1. CsCl-type MgPd in Pm-3m, +3% uniaxial strain along [001], other dimensions held: DFT (PBEsol) (remark: without LO-TO splitting) maximum zone-center phonon frequency (no LO-TO splitting) 237 cm-1
2. PtMnSe2 in P-3m1, No. 164: DFT (PBE) net magnetization 0.00 μB per atom
3. GaAlTe2, sheet: DFT (r2SCAN) theoretical electronic band gap 2.21 eV
4. CrScO3 in R3c, No. 161, ↑↓↑↓ spin stacking of (0001) planes: DFT (PBE) density ρ 4.486 g/cm^3, mean nearest-neighbour distance 2.004 Å
5. ordered Mg0.25Zn0.75O in Cm, No. 8, pressurized to 5 GPa: DFT-LDA average volume per atom 11.1 Å³/atom
6. monoclinic NiP2 in C2/c, No. 15: DFT-LDA (remark: without LO-TO splitting) maximum zone-center phonon frequency (no LO-TO splitting) 475 cm-1
7. CdNa2Se2O6 in R-3m, No. 166: DFT-LDA theoretical E_g (direct) 3.920 eV
8. SnSi3CGe3 in Cm, No. 8, (001)-plane biaxial strain: -2.25%, cell clamped out of plane: DFT (PBE) (remark: doubtful) energy difference ΔE with respect to the unstrained lattice 12.80 meV atom⁻¹
9. TaBiSr2O6 in Amm2, No. 38: DFT (PBE) theoretical E_g (direct) 1.622 eV
10. InAg in Imma, No. 74: DFT (r2SCAN) density ρ 8.812 g/cm^3, mean nearest-neighbour distance 2.839 Å, lattice parameter a 7.083 Å, b-axis lattice constant 8.345 Å, cell length c 5.679 Å
11. Ga8CoY2 in P4/mmm, No. 123: DFT (PBEsol) density of states N(E) averaged over approximately E_F ± 0.4 eV 0.364 states/eV per atom
12. Pd3CoSi4 in Pm, No. 6, under biaxial strain of +1.2% in the (001) plane: PET-MAD-S 1.6 (machine-learned potential) average volume per atom 14.1 Å³/atom
13. MnTe in Fm-3m, No. 225, FM state: DFT (PBEsol) E_f 0.08 eV/atom; vs experiment: MnTe (P63/mmc): formation enthalpy -111.3 kJ/mol (powder, 298 K, calorimetry)
14. AuInS2 in C2/m: MACE-MPA-0 (machine-learned potential) lowest zone-centre optic mode frequency (negative when imaginary) -100.5 cm-1
15. PbCsCl3 in R3m, No. 160, under biaxial strain of +0.5% in the (0001) plane: SevenNet-l3i5 (machine-learned potential) lowest zone-centre optic mode frequency (negative when imaginary) 16.16 cm-1
16. wurtzite Si0.5Ge0.5 in P6_3mc, No. 186, -1% strain applied along the [1-100] axis: GW (G0W0@PBEsol) theoretical electronic band gap 0.74 eV; vs experiment: Si0.5Ge0.5 (alloy, amorphous): optical gap 1.43 eV (film, hydrogenated a-Si,Ge:H, about 50 at.% Ge, magnetron sputtered, Tauc plot)